## Sr2Ca3Au2 (C2/m)
r²SCAN results
Vzz(Sr): 3.35 ×10²¹ V/m²
ηQ(Sr): 0.95
absolute value of eQV_zz/h at the strontium nucleus: 24.7 MHz
highest nuclear quadrupole resonance frequency of strontium: 3.80 MHz

## CaYCuS3 (P2_1/m)
r²SCAN results
Vzz(Ca): 0.92 ×10²¹ V/m²
ηQ(Ca): 0.92
absolute value of eQV_zz/h at the calcium nucleus: 0.908 MHz
highest nuclear quadrupole resonance frequency of calcium: 0.177 MHz
Vzz(Y): -1.30 ×10²¹ V/m²
ηQ(Y): 0.33

## C28H24CoN4O10 (P-1)
r²SCAN+rVV10 results
volume: 9.2 Å³/atom

## CoMn2(PO4)3 (P-1)
r²SCAN+U results
me*: 1.30 m_0

## Mg8Pt2In (C2/m)
r²SCAN results
bulk modulus B0: 50 GPa

## RhPd2Zn3 (P4/mmm)
r²SCAN results
dNN(Rh–Zn): 2.57 Å
dNN(Pd–Zn): 2.61 Å

## Sr2TaN3 (Cmc2_1)
r²SCAN results
me*[010]: 0.48 m_0
electron effective mass along the a axis: 0.59 m_0
electron effective mass me* along the c direction: 0.63 m_0

## Cs2TlMoCl6 (Fm-3m)
HSE results
calculated direct band gap: 3.71 eV

## EuMg2Sb2 (P-3m1)
r²SCAN+rVV10 shifted to the HSE06 gap results
refractive index perpendicular to the c axis at 589 nm: 2.61
n (E ∥ c, λ = 589 nm): 3.10

## alpha-Zn2V2O7 (C2/c)
r²SCAN results
bulk modulus B0: 62 GPa
observed: bulk modulus = 58 GPa (powder, synchrotron XRD under pressure)

## Ba3Au2Zn2Sb4 (P-3m1)
r²SCAN+rVV10 results
Sb 5s PDOS per atom integrated over occupied states: 1.8
Sb 5s-band center vs. EF (occupied states): -9.60 eV
Sb 5p PDOS per atom integrated over occupied states: 4.6
Sb 5p-band center vs. EF (occupied states): -2.66 eV

## Y3Ag2Zn4 (C2/m)
r²SCAN results
L* (CIELAB colour): 84
a*: -2
CIE b*: 23
C* (CIELAB color): 23